| crystal | symmetry | system | functional | remark | result | experimental value |
|---|---|---|---|---|---|---|
| BaSe3 | P-421m | -1.5% uniaxial strain along [100] | GGA-PBEsol | - | volume 27 Å³ per atom | unstrained BaSe3 (P-421m): volume 28.15 Å³/atom (diffraction) |
| CaCdZnS3 | P3m1 | - | r²SCAN | - | calculated band gap 1.9 eV | - |
| tetragonal perovskite BaO3Ti | - | at 8 GPa | GGA-PBEsol | doubtful; without LO-TO splitting | highest zone-center phonon frequency 506 cm⁻¹ | BaO3Ti (P4mm) at ambient pressure: highest zone-centre phonon 515 cm⁻¹ (single crystal, Raman) |
| S3Zr | P21/m, No. 11 | +2% biaxial strain in the (001) plane, other dimensions held | r²SCAN+D3(BJ) | - | energy relative to the unstrained cell 7.848 meV/atom; mean in-plane stress, positive in tension 2.897 GPa | - |
| Sn4Ge9Si3 | P3m1 | +3% uniaxial strain along [0001], other dimensions held | revPBE+D3 | - | calculated band gap 0.0 eV | - |
| Zr2S3Se | P3m1 | - | MACE-MPA-0+D3(BJ) (machine-learned potential) | - | formation energy -1.6 eV per atom | - |
| NiCu5Al2 | R-3m | - | EAM (force field) | - | lowest optical phonon at the zone centre (negative if imaginary) 90.61 cm⁻¹ | - |
| N2NbTa | P-6m2, No. 187 | - | GGA-PBEsol | - | lowest optical phonon at the zone centre (negative if imaginary) 183.4 cm⁻¹ | - |
| TaVN2 | P-6 | +2% biaxial strain in the (0001) plane | GGA-PBEsol | - | density of states within about 0.4 eV of the Fermi level 0.244 states/eV per atom | - |
| FeO5SrTa | C2/c, No. 15 | - | PBE+U | - | largest spin moment on one atom 4.220 μB | - |
| GaS | - | two-dimensional crystal, -1.5% uniaxial strain in its plane, at right angles to a shortest lattice vector | HSE06@PBE | - | ionization potential 6.8 eV | - |
| L10 FePd | - | at 7.5 GPa | GGA-PBEsol | - | change in volume -3.415 % | - |
| TlBi | R-3m | - | GGA-PBE | - | density of states within about 0.2 eV of the Fermi level 0.597 states/eV per atom | - |
| L10 GaTi | P4/mmm, No. 123 | - | GGA-PBEsol | - | lattice constant a 2.776 Å; lattice constant c 3.914 Å; density 6.473 g/cm³; mean distance to the nearest neighbour 2.772 Å; shortest distance from Ga to its first shell of neighbours 2.772 Å; longest distance from Ga to its first shell of neighbours 2.776 Å | - |
| HfO6Sr2Ti | P4/mmm, No. 123 | at 6 GPa | GGA-PBEsol | - | change in volume -3.094 % | - |
| baddeleyite (O2Zr) | - | -1% uniaxial strain along [010] | GGA-PBEsol | - | volume 12 Å³ per atom | unstrained O2Zr (P21/c): volume 11.70 Å³/atom (diffraction) |
| HfO8Ti2V | P2, No. 3 | - | AM05 | doubtful | density of states within about 0.4 eV of the Fermi level 0.271 states/eV per atom; spin polarisation near the Fermi level 91.11 % | - |
| GeO8Zr3 | P-43m, No. 215 | - | MACE-MPA-0 (machine-learned potential) | - | formation energy -3.1 eV per atom | - |
| NbSi4Ti2V | Pmmm, No. 47 | - | BLYP | doubtful: it includes the strain energy of another functional's geometry | formation energy -0.2 eV per atom | - |
| NTi | - | on the lattice of InN | GGA-PBEsol | doubtful | shear modulus (Hill average) 53.97 GPa; Young's modulus (Hill average) 121.0 GPa; elastic constant C11 73.60 GPa | unstrained NTi (cubic, Fm-3m): shear modulus 192 GPa; unstrained NTi (rock-salt, Fm-3m): Young's modulus 466 GPa |
| PtSi | P63mc, No. 186 | - | GGA-PBEsol | - | density of states within about 0.2 eV of the Fermi level 0.311 states/eV per atom; mean Fermi velocity 9.607 10⁵ m/s | - |
| hexagonal CW | - | - | GGA-PBE | - | lattice constant a 2.922 Å; lattice constant c 2.848 Å; density 15.44 g/cm³; mean distance to the nearest neighbour 2.208 Å; shortest distance from C to its first shell of neighbours 2.208 Å; longest distance from C to its first shell of neighbours 2.208 Å | a = 2.91, c = 2.84 Å (hexagonal), density 15.7 g/cm³ (α, hexagonal, 293 K) |
| BiSbSe2Te | - | two-dimensional crystal | LAK | - | electron affinity 4.6 eV | - |
| HgKNaTe2 | P-4m2, No. 115 | - | PBE+D3(BJ) | doubtful: it includes the strain energy of another functional's geometry | formation energy -0.4 eV per atom | - |
| C3Hf3OZr | Pmmm, No. 47 | - | r²SCAN | - | density of states within about 0.2 eV of the Fermi level 0.183 states/eV per atom | - |
| O2Si | C2221, No. 20 | - | r²SCAN | - | longest distance from O to its first shell of neighbours 1.614 Å | - |
| CaSi | P63/mmc | - | MACE-MPA-0 (machine-learned potential) | - | volume 25 Å³ per atom | CaSi (Cmcm): volume 24.22 Å³/atom (diffraction) |
| BiP3Se2Te4 | Imm2, No. 44 | - | r²SCAN | - | volume 26 Å³ per atom | - |
| Ge3Mo5 | I4/mcm, No. 140 | - | PET-OMat-S (machine-learned potential) | - | formation energy -0.1 eV per atom | - |
| Al2As4BGa | P-42m, No. 111 | +2.4% biaxial strain in the (001) plane | HSE06@PBE | - | calculated smallest direct gap 1.254 eV | - |
| Cu | - | at 1.5 GPa | GGA-PBEsol | - | lattice constant a 3.556 Å; density 9.389 g/cm³; mean distance to the nearest neighbour 2.514 Å; shortest distance from Cu to its first shell of neighbours 2.514 Å; longest distance from Cu to its first shell of neighbours 2.514 Å; change in volume -0.871 % | Cu (fc cubic, Fm-3m) at ambient pressure: density 8.96 g/cm³ (293 K); Cu (fcc, Fm-3m) at ambient pressure: a = 3.615 Å |
| zinc-blende BP | F-43m | - | HSEsol | - | calculated smallest direct gap 4.343 eV | BP (F-43m): smallest direct gap 4.25 eV (film, photo- and electroreflectance) |